Simulation summary

AlCuRh2 [P4/mmm] by PBEsol → second-order elastic constant C13 181.5 GPa, second-order elastic constant C33 293.3 GPa, second-order elastic constant C44 135.1 GPa, Poisson's ratio (Voigt–Reuss–Hill average) 0.321, aggregate compressional wave velocity V_P 5.924 km/s, transverse wave speed c_T in a polycrystalline solid 3.042 km/s
scheelite SrWO4 [I41/a] by PBEsol → modulus of rigidity (Hill average) 31.78 GPa, modulus of elasticity (Hill average) 83.05 GPa, second-order elastic constant C11 119.9 GPa, second-order elastic constant C12 64.72 GPa, second-order elastic constant C13 44.21 GPa, second-order elastic constant C33 104.2 GPa
rock-salt hafnium mononitride [Fm-3m], pressurized to 10 GPa by PBE → near-Fermi-level density of states (DOS, window half-width ≈ 0.2 eV) 0.286 states/eV per atom, Fermi velocity averaged over the Fermi surface 11.54 10⁵ m/s
TiW2Al [P4/mmm] by PBE → V/N 15.9 Å³ per atom
Hf2CuAl [I4/mmm], on the lattice of Ti2CuAl by PBEsol → ab-plane ρ × λ 6.139 10⁻¹⁶ Ω m², c-axis resistivity–mean free path product 14.55 10⁻¹⁶ Ω m²
ScLiS2 [R-3m] by optB88-vdW → m_e* 0.58 m0
cubic lithium iodide by PBEsol → calculated band gap 4.31 eV [observed: band gap 6.1 eV (rock salt, mostly low-temperature values)]
platinum monosulfide [P42/mmc], -1% (001) biaxial strain by PBE → V/N 18.8 Å³ per atom [observed: unstrained PtS (P42/mmc): volume 18.36 Å³/atom (diffraction)]
AgAl3 [Cmmm] by r2SCAN → V/N 16.3 Å³ per atom
HfTa3C4 [P4/mmm] by PBEsol → B_0 320 GPa
wurtzite zinc(II) oxide, pressurized to 12 GPa by PET-OMAD-S (machine-learned potential) → modulus of rigidity (Hill average) 26.87 GPa, modulus of elasticity (Hill average) 77.08 GPa, second-order elastic constant C11 232.3 GPa, second-order elastic constant C12 183.6 GPa, second-order elastic constant C13 167.2 GPa, second-order elastic constant C33 258.3 GPa [observed: ZnO (P63mc) at ambient pressure: shear modulus 47 GPa, Young's modulus 127 GPa (ceramic, 298 K, extrapolated to zero porosity), C11 210 GPa (single crystal), C12 121.1 GPa (single crystal, 300 K), C13 105.1 GPa (single crystal); ZnO (zincite, P63mc) at ambient pressure: C33 210.9 GPa (single crystal, 298 K)]
Al4Ba [I4/mmm] by PBEsol → E_form -0.25 eV/atom [observed: formation enthalpy -28 kcal/mol (298 K)]